Simulation summary

With SevenNet-0 (machine-learned potential), we obtain for Sr2BiCl2 [I4/mmm] a Voigt–Reuss–Hill shear modulus of 9.92 GPa, a Hill Young's modulus EH of 27.00 GPa, an elastic stiffness c11 of 41.14 GPa, an elastic stiffness c12 of 33.01 GPa, an elastic stiffness c13 of 19.93 GPa and an elastic stiffness c33 of 65.08 GPa.
With PET-OMAD-S (machine-learned potential), we obtain for Ta4Cu [Fmmm, no. 69] a Voigt–Reuss–Hill shear modulus of 46.73 GPa, a Hill Young's modulus EH of 128.8 GPa, a polycrystalline Poisson's ratio ν (Hill average) of 0.379, a longitudinal acoustic velocity (polycrystalline average) of 3.887 km/s, a S-wave velocity of the polycrystalline material of 1.717 km/s and a Debye temperature (elastic) of 226.7 K.
Calculations on CaLaPdGa [F-43m, no. 216] with PET-OMat-S (machine-learned potential) yield a Voigt–Reuss–Hill shear modulus of 12.76 GPa, a Hill Young's modulus EH of 35.41 GPa, an elastic stiffness c11 of 59.96 GPa, an elastic stiffness c12 of 48.56 GPa, an elastic stiffness c44 of 21.71 GPa and a polycrystalline Poisson's ratio ν (Hill average) of 0.387.
Calculations on KNbS3 [R-3, no. 148] with MACE-MPA-0 (machine-learned potential) yield a Voigt–Reuss–Hill shear modulus of 9.47 GPa, a Hill Young's modulus EH of 25.05 GPa, an elastic stiffness c11 of 58.05 GPa, an elastic stiffness c12 of 27.77 GPa, an elastic stiffness c13 of 6.21 GPa and an elastic stiffness c33 of 33.16 GPa.
With SevenNet-0 (machine-learned potential), we obtain for Mg6AgGa [I4/mmm] a Voigt–Reuss–Hill shear modulus of 9.16 GPa, a Hill Young's modulus EH of 25.63 GPa, an elastic stiffness c11 of 58.58 GPa, an elastic stiffness c12 of 29.03 GPa, an elastic stiffness c13 of 39.39 GPa and an elastic stiffness c33 of 45.71 GPa.
With PET-MAD-S 1.6 (machine-learned potential), we obtain for LuSc2InN4 [P4/mmm, no. 123] a Voigt–Reuss–Hill shear modulus of 142.3 GPa, a Hill Young's modulus EH of 340.1 GPa, an elastic stiffness c11 of 362.0 GPa, an elastic stiffness c12 of 98.52 GPa, an elastic stiffness c13 of 97.40 GPa and an elastic stiffness c33 of 363.1 GPa.
Calculations on Y2ZnPt3 [R-3m, no. 166] with PET-OMat-S (machine-learned potential) yield a Voigt–Reuss–Hill shear modulus of 56.04 GPa, a Hill Young's modulus EH of 147.5 GPa, an elastic stiffness c11 of 242.9 GPa, an elastic stiffness c12 of 75.92 GPa, an elastic stiffness c13 of 84.04 GPa and an elastic stiffness c33 of 228.3 GPa.
With PET-OMat-S+D3(BJ) (machine-learned potential), we obtain for Mg4SiGeO8 [P3m1] a Voigt–Reuss–Hill shear modulus of 65.47 GPa, a Hill Young's modulus EH of 165.6 GPa, a highest Γ-point phonon frequency of the simulation cell of 931.7 1/cm, an E_mix (ref. Mg2SiO4 and Mg2GeO4, both P-3m1) of 1.518 meV atom⁻¹, a polycrystalline Poisson's ratio ν (Hill average) of 0.265 and a longitudinal acoustic velocity (polycrystalline average) of 7.552 km/s.
Calculations on Fe3Ni3Zn2C2 [Fmmm, no. 69] with PET-OMat-S (machine-learned potential) yield a Voigt–Reuss–Hill shear modulus of 88.78 GPa, a Hill Young's modulus EH of 231.4 GPa, a highest Γ-point phonon frequency of the simulation cell of 783.5 1/cm, an E_mix (ref. Fe3ZnC and Ni3ZnC, both Pm-3m) of 6.071 meV atom⁻¹, a polycrystalline Poisson's ratio ν (Hill average) of 0.303 and a longitudinal acoustic velocity (polycrystalline average) of 6.346 km/s.
With PBEsol, we obtain for Sr2Cu2ZrSe5 [C2/m, no. 12] a Voigt–Reuss–Hill shear modulus of 28.13 GPa, a Hill Young's modulus EH of 71.90 GPa, a polycrystalline Poisson's ratio ν (Hill average) of 0.278, a longitudinal acoustic velocity (polycrystalline average) of 3.958 km/s, a S-wave velocity of the polycrystalline material of 2.195 km/s and a Debye temperature (elastic) of 258.1 K.
Calculations on Nb3Al5 [Fmm2] with MACE-MPA-0 (machine-learned potential) yield a Voigt–Reuss–Hill shear modulus of 45.22 GPa, a Hill Young's modulus EH of 122.9 GPa, a polycrystalline Poisson's ratio ν (Hill average) of 0.359, a longitudinal acoustic velocity (polycrystalline average) of 6.331 km/s, a S-wave velocity of the polycrystalline material of 2.972 km/s and a Debye temperature (elastic) of 389.1 K.
With PBEsol, we obtain for Pb4SnTe5 [Immm] a Voigt–Reuss–Hill shear modulus of 27.93 GPa, a Hill Young's modulus EH of 69.47 GPa, a polycrystalline Poisson's ratio ν (Hill average) of 0.244, a longitudinal acoustic velocity (polycrystalline average) of 3.213 km/s and a S-wave velocity of the polycrystalline material of 1.870 km/s.
With MACE-MPA-0 (machine-learned potential), we obtain for LaTiNi2Ge2 [P-3m1, no. 164] a Voigt–Reuss–Hill shear modulus of 54.36 GPa, a Hill Young's modulus EH of 140.1 GPa, an elastic stiffness c11 of 212.1 GPa, an elastic stiffness c12 of 80.01 GPa, an elastic stiffness c13 of 61.70 GPa and an elastic stiffness c33 of 170.5 GPa.
With Stillinger-Weber (force field), we obtain for Cd2Zn2Se3Te [C2, no. 5] a Voigt–Reuss–Hill shear modulus of 30.12 GPa, a Hill Young's modulus EH of 77.48 GPa, a polycrystalline Poisson's ratio ν (Hill average) of 0.286, a longitudinal acoustic velocity (polycrystalline average) of 4.229 km/s, a S-wave velocity of the polycrystalline material of 2.315 km/s and a Debye temperature (elastic) of 257.5 K.
With SevenNet-l3i5 (machine-learned potential), we obtain for B2CSe [I-42d, no. 122] a Voigt–Reuss–Hill shear modulus of 113.4 GPa, a Hill Young's modulus EH of 293.2 GPa, an elastic stiffness c11 of 356.4 GPa, an elastic stiffness c12 of 171.5 GPa, an elastic stiffness c13 of 183.3 GPa and an elastic stiffness c33 of 336.5 GPa.
With SevenNet-0 (machine-learned potential), we obtain for SrGaB2S3O3 [P1, no. 1] (remark: doubtful: it relaxed to a cell whose proportions differ from the given one's by over 8%) a Voigt–Reuss–Hill shear modulus of 22.71 GPa, a Hill Young's modulus EH of 59.82 GPa, a highest Γ-point phonon frequency of the simulation cell of 1311 1/cm, an E_mix (ref. SrGaB2O6 and SrGaB2S6, both R-3) of -31.93 meV atom⁻¹, a polycrystalline Poisson's ratio ν (Hill average) of 0.317 and a longitudinal acoustic velocity (polycrystalline average) of 5.021 km/s.
With SevenNet-0 (machine-learned potential), we obtain for Ta2AgPd3 [Pm, no. 6] a Voigt–Reuss–Hill shear modulus of 37.57 GPa, a Hill Young's modulus EH of 105.2 GPa, a highest Γ-point phonon frequency of the simulation cell of 185.3 1/cm, a polycrystalline Poisson's ratio ν (Hill average) of 0.401, a longitudinal acoustic velocity (polycrystalline average) of 4.129 km/s and a S-wave velocity of the polycrystalline material of 1.680 km/s.
Calculations on β-Ga2Se3 [Cc, no. 9] with r²SCAN yield a Voigt–Reuss–Hill shear modulus of 22.87 GPa, a Hill Young's modulus EH of 55.95 GPa, a polycrystalline Poisson's ratio ν (Hill average) of 0.223, a longitudinal acoustic velocity (polycrystalline average) of 3.605 km/s and a S-wave velocity of the polycrystalline material of 2.153 km/s. Experimentally, Ga2Se3 (F-43m) has a Young's modulus of 60.5 GPa (Berkovich nanoindentation).
Calculations on VMoSe3Te [P3m1, no. 156] with rVV10 yield a Voigt–Reuss–Hill shear modulus of 25.34 GPa, a Hill Young's modulus EH of 63.83 GPa, an elastic stiffness c11 of 133.1 GPa, an elastic stiffness c12 of 37.31 GPa, an elastic stiffness c13 of 15.27 GPa and an elastic stiffness c33 of 49.62 GPa.
Calculations on Ba3SrIn4N4 [I4mm, no. 107] with PET-OMAD-S (machine-learned potential) yield a Voigt–Reuss–Hill shear modulus of 13.30 GPa, a Hill Young's modulus EH of 36.83 GPa, a highest Γ-point phonon frequency of the simulation cell of 559.0 1/cm, an E_mix (ref. SrInN and BaInN, both P4/nmm) of 13.99 meV atom⁻¹, a polycrystalline Poisson's ratio ν (Hill average) of 0.384 and a longitudinal acoustic velocity (polycrystalline average) of 3.377 km/s.
Calculations on Ti4AuAg [P4/mmm, no. 123] with MACE-MPA-0 (machine-learned potential) yield a Voigt–Reuss–Hill shear modulus of 45.97 GPa, a Hill Young's modulus EH of 123.1 GPa, an elastic stiffness c11 of 204.0 GPa, an elastic stiffness c12 of 67.31 GPa, an elastic stiffness c13 of 113.8 GPa and an elastic stiffness c33 of 151.7 GPa.
With PBEsol, we obtain for RbZnSbI6 [P312, no. 149] a Voigt–Reuss–Hill shear modulus of 4.09 GPa, a Hill Young's modulus EH of 10.90 GPa, an elastic stiffness c11 of 22.82 GPa, an elastic stiffness c12 of 11.44 GPa and an elastic stiffness c13 of 8.41 GPa.
Calculations on ScAgIn2 [Fm-3m, no. 225] with HSE03 yield a Voigt–Reuss–Hill shear modulus of 18.77 GPa, a Hill Young's modulus EH of 51.36 GPa, an elastic stiffness c11 of 86.09 GPa, an elastic stiffness c12 of 54.65 GPa, an elastic stiffness c44 of 21.12 GPa and a polycrystalline Poisson's ratio ν (Hill average) of 0.369.
With PBEsol, we obtain for CaLaIr [I4mm, no. 107] a Voigt–Reuss–Hill shear modulus of 18.17 GPa, a Hill Young's modulus EH of 47.43 GPa, an elastic stiffness c11 of 92.51 GPa, an elastic stiffness c12 of 30.92 GPa, an elastic stiffness c13 of 21.49 GPa and an elastic stiffness c33 of 50.56 GPa.
Calculations on Cd5S4Te [R3m] with LDA yield a Voigt–Reuss–Hill shear modulus of 15.48 GPa, a Hill Young's modulus EH of 42.90 GPa, an elastic stiffness c11 of 87.29 GPa, an elastic stiffness c12 of 55.24 GPa, an elastic stiffness c13 of 45.97 GPa and an elastic stiffness c33 of 94.97 GPa.
Calculations on SrSnSO6 [P312, no. 149] with SevenNet-l3i5+D3(BJ) (machine-learned potential) yield a Voigt–Reuss–Hill shear modulus of 47.40 GPa, a Hill Young's modulus EH of 124.1 GPa, an elastic stiffness c11 of 232.0 GPa, an elastic stiffness c12 of 119.2 GPa, an elastic stiffness c13 of 55.23 GPa and an elastic stiffness c33 of 125.4 GPa.
Calculations on Rb4Na2AsP [P-6m2, no. 187] with PBEsol yield a Voigt–Reuss–Hill shear modulus of 9.09 GPa, a Hill Young's modulus EH of 22.74 GPa, an elastic stiffness c11 of 30.76 GPa, an elastic stiffness c12 of 11.54 GPa and an elastic stiffness c13 of 9.20 GPa.
With Hartree-Fock, we obtain for LiFeHf2O6 [R3] a Voigt–Reuss–Hill shear modulus of 84.23 GPa, a Hill Young's modulus EH of 214.5 GPa, an elastic stiffness c11 of 311.0 GPa, an elastic stiffness c12 of 125.9 GPa, an elastic stiffness c13 of 74.51 GPa and an elastic stiffness c33 of 263.0 GPa.
Calculations on SrCaAg2Au2Si4 [C222] with MACE-MPA-0 (machine-learned potential) yield a Voigt–Reuss–Hill shear modulus of 34.33 GPa, a Hill Young's modulus EH of 90.11 GPa, a polycrystalline Poisson's ratio ν (Hill average) of 0.312, a longitudinal acoustic velocity (polycrystalline average) of 4.218 km/s, a S-wave velocity of the polycrystalline material of 2.203 km/s and a Debye temperature (elastic) of 270.6 K.
Calculations on In4GaAs2Sb3 [R3m, no. 160] with PET-OMat-S (machine-learned potential) yield a Voigt–Reuss–Hill shear modulus of 20.72 GPa, a Hill Young's modulus EH of 53.20 GPa, an elastic stiffness c11 of 71.20 GPa, an elastic stiffness c12 of 26.49 GPa, an elastic stiffness c13 of 23.50 GPa and an elastic stiffness c33 of 80.05 GPa.
Calculations on TiNi3Pt [Cm, no. 8] with EAM (force field) yield a Voigt–Reuss–Hill shear modulus of 47.34 GPa, a Hill Young's modulus EH of 129.6 GPa, a highest Γ-point phonon frequency of the simulation cell of 308.8 1/cm, an E_mix (ref. TiNi4 and TiPt4, both I4/m) of -72.63 meV atom⁻¹, a polycrystalline Poisson's ratio ν (Hill average) of 0.369 and a longitudinal acoustic velocity (polycrystalline average) of 4.545 km/s.
Calculations on GaAl2Sb3 [C222, no. 21] with r²SCAN yield a Voigt–Reuss–Hill shear modulus of 32.97 GPa, a Hill Young's modulus EH of 82.42 GPa, a polycrystalline Poisson's ratio ν (Hill average) of 0.250, a HV (empirical estimate) of 4.978 GPa and a longitudinal acoustic velocity (polycrystalline average) of 4.631 km/s.